crystal; space group; case; functional; result; measured
KIn(TeO3)2; Pnma; -; HSE06, corrected for spin-orbit coupling; theoretical minimum direct energy gap 4.27 eV; -
YbP; Fm-3m; -; r2SCAN+D4; a 5.588 Å; a = 5.551 Å (diffraction)
cubic Cs2KMnF6; -; -; r2SCAN+D3; formation enthalpy -3.08 eV/atom; -
PdSe; P42/mbc; on the r2SCAN structure; LC-ωPBE; theoretical minimum direct energy gap 5.24 eV; -
Nb; -; -; GGA-PBEsol; mean atomic volume 17.5 Å³/atom; volume 18.56 Å³/atom (diffraction)
rutile MgF2; -; -; HSEsol; ε(0) 5.1; static permittivity 5.5
galena (PbS); Fm-3m; geometry optimized at the r²SCAN+rVV10 level; HSE; theoretical electronic band gap 0.80 eV; band gap 0.39 eV (300 K)
Ba2ZnSi2O7; C2/c; -; r2SCAN+D3; ε(0) 8.8; static permittivity 8.09 (polycrystal, microwave measurement at 12.5 GHz)
RbAuI3; C2/m; geometry optimized at the r²SCAN+rVV10 level; HSE06 with spin-orbit coupling; theoretical electronic band gap 0.78 eV; band gap 1.11 eV (distorted double perovskite, monoclinic, powder absorption spectroscopy)
Rb2In2(Te4O10)(TeO3)2; P-1; -; vdW-DF-cx; theoretical electronic band gap 2.96 eV; -
ZnIn2Te4; I-4; -; HSEsol; theoretical electronic band gap 1.71 eV; band gap 1.4 eV (indirect, photoconductivity)
1T-HfTe2; P-3m1; -; r2SCAN0; formation enthalpy -1.12 eV/atom; -